First-principles data

ilmenite-type GeMgO₃ (R3̄) / r²SCAN+rVV10 / theoretical band gap Eg 4.88 eV; vs measured: GeMgO3 (Pbca): optical gap 5.68 eV (polycrystal, 295 K, diffuse reflectance)
MoO₆Sc₂ (P4₂/mnm) / HSE06 hybrid DFT / theoretical band gap Eg 3.16 eV
Cs₂Mg₂Te₃ (C2/m) / HSE06 with spin-orbit coupling / theoretical band gap Eg 2.44 eV
chalcopyrite CaGeN₂ / HSE06 hybrid DFT / theoretical band gap Eg 4.09 eV
In3Sb5O12 (I-43m) / evGW0 / theoretical band gap Eg 4.15 eV
Sb₂Si₂Te₅ (P3̄m1) / HSE06 hybrid DFT / theoretical band gap Eg 0.30 eV; vs measured: Sb2Si2Te5 (amorphous): band gap 0.89 eV
AlTe (P6₃/mmc) / HSE06+D3 / theoretical band gap Eg 1.12 eV
AuO₂Sr (C2/m) / an optimally tuned hybrid with spin-orbit coupling / theoretical band gap Eg 3.14 eV
CdCu₂S₂SiTe₂ (C2) / HSE06 hybrid DFT / theoretical band gap Eg 1.62 eV
2H-MoS₂ (P6₃/mmc) / G0W0 with spin-orbit coupling / theoretical band gap Eg 1.40 eV
GePb₄S₄Te (R3m) / HSE06 hybrid DFT / theoretical band gap Eg 0.88 eV
Bi₂SrTe₄ (R3̄m) / HSE06 hybrid DFT / theoretical band gap Eg 1.12 eV
LiGaSe2 (I-42d) / TASK / theoretical band gap Eg 3.62 eV; vs measured: band gap 3.4 eV (powder, optical band gap)
ZnBe2S3 (Fdd2) / DD-r²SCANH with spin-orbit coupling / theoretical band gap Eg 4.70 eV
MgCdTe2 (P-4m2) / r2SCAN meta-GGA / theoretical band gap Eg 2.00 eV
BaZn(CO3)F2 (P63/m) / HSE06 hybrid DFT / theoretical band gap Eg 7.15 eV